Crystal & Symmetry & Case & observed & Theory & Remark & Result \\
\hline
aluminium monoxycarbide & #187 & external pressure of 9 GPa & - & r2SCAN meta-GGA & - & volume 9.9 Å³/atom \\
Sn2HfZrO6 & P4/mmm & - & - & MACE-MPA-0 (machine-learned potential) & without LO-TO splitting & highest zone-center phonon 745 cm-1 \\
L10 iron palladium & #123 & - & ordered moment = 3.01 μB (for Fe, extrapolated from room temperature to 0 K, by neutron diffraction) & r2SCAN+rVV10 & - & density of states within about 0.2 eV of the Fermi level 0.621 states/eV per atom; mean Fermi velocity 5.255 10⁵ m/s; spin polarisation near the Fermi level -59.83 %; largest spin moment on one atom 3.237 μB \\
tetragonal barium dioxide & #139 & (110) plane strained biaxially by +2% & unstrained BaO2 (I4/mmm): volume = 16.33 Å³/atom (diffraction) & vdW-DF-cx & - & volume 17.0 Å³/atom \\
Cd$_2$YNbO$_6$ & #9 & - & - & r2SCAN meta-GGA & - & formation energy -2.45 eV/atom \\
Mg2AsBr & R3m & - & - & GGA-PBE & - & lowest optical phonon at the zone centre (negative if imaginary) 47.65 cm⁻¹ \\
CdS$_5$ & #31 & - & - & PET-OMat-S (machine-learned potential) & doubtful: it includes the strain energy of another functional's geometry & formation energy 0.02 eV/atom \\
Ni$_2$Cu$_{13}$Sb$_{12}$ & #5 & - & - & GGA-PBE & - & formation energy 0.02 eV/atom \\
Hf3ZrO8 & Pmm2 & +2% uniaxial strain along [010] & - & GGA-PBE & - & longest distance from O to its first shell of neighbours 2.098 Å; mean transverse strain -0.650 % \\
TaSiC$_2$ & #156 & P3m1-type order, 25% pairs of dissimilar atoms & - & LAK & - & density of states within about 0.4 eV of the Fermi level 0.207 states/eV per atom \\
In4GaP3Sb2 & R3m & +1.5% biaxial strain in the (0001) plane, other dimensions held & - & GGA-PBEsol & - & theoretical band gap 0.00 eV \\
FePt$_3$ & #123 & -1.6% uniaxial strain parallel to [001] & unstrained FePt3 (isoferroplatinum, Pm-3m): density = 18.41 g/cm³ (calculated from X-ray cell) & GGA-PBEsol & - & lattice constant a 3.891 Å; lattice constant c 3.764 Å; density 18.68 g/cm³; mean distance to the nearest neighbour 2.707 Å; shortest distance from Pt to its first shell of neighbours 2.707 Å; longest distance from Pt to its first shell of neighbours 2.751 Å \\
titania(B) & #12 & (010) in-plane biaxial strain of +2.4%, no out-of-plane cell relaxation & TiO2 (TiO2 (B), C2/m): band gap = 3.0 eV (n-type) & optB88-vdW & - & theoretical band gap 2.66 eV \\
MnFePtPd & Pmmm & - & - & DFT-LDA & not the ground state & formation energy 0.00 eV/atom \\
Ca$_2$SrTi$_3$O$_9$ & #38 & - & - & GGA-PBEsol & - & electron effective mass 0.65 m_e \\
vacancy-ordered double perovskite Cs2GeCl6 & Fm-3m & on the lattice of Cs2SnCl6 & - & GGA-PBE & doubtful & hole mass (harmonic mean over directions) 2.827 m_e \\
NiCuAl & I-4m2 & - & - & MACE-MPA-0 (machine-learned potential) & - & volume 14.3 Å³/atom \\
tungsten disulphide & - & two-dimensional crystal & - & GGA-PBE & - & electron affinity 3.78 eV \\
FeCr$_2$S$_2$Se$_2$ & #12 & - & - & revPBE & - & magnetic moment 0.29 μB/atom \\
tungsten diarsenide & #194 & - & - & MACE-MPA-0 (machine-learned potential) & - & bulk modulus 118 GPa \\
HgCd$_3$S$_2$Se$_2$ & #156 & (0001) plane strained biaxially by +1% & - & SevenNet-l3i5+D3(BJ) (machine-learned potential) & - & energy relative to the unstrained cell 1.306 meV/atom; mean in-plane stress, positive in tension 0.764 GPa \\
HfW$_3$Mo$_2$N$_6$ & #12 & (001) plane strained biaxially by -1.2% & - & GGA-PBE & - & longest distance from Mo to its first shell of neighbours 2.264 Å; strain normal to the (001) plane 0.656 % \\
ScIn$_2$GaO$_6$ & #146 & +2% uniaxial strain parallel to [1$\bar{1}$00] & - & SevenNet-l3i5+D3(BJ) (machine-learned potential) & - & energy relative to the unstrained cell 2.717 meV/atom; uniaxial stress, positive in tension 3.676 GPa \\
TiSiC$_2$ & #156 & (0001) plane strained biaxially by +1.5% & - & MACE-MPA-0+D3(BJ) (machine-learned potential) & - & energy relative to the unstrained cell 4.526 meV/atom; mean in-plane stress, positive in tension 4.329 GPa \\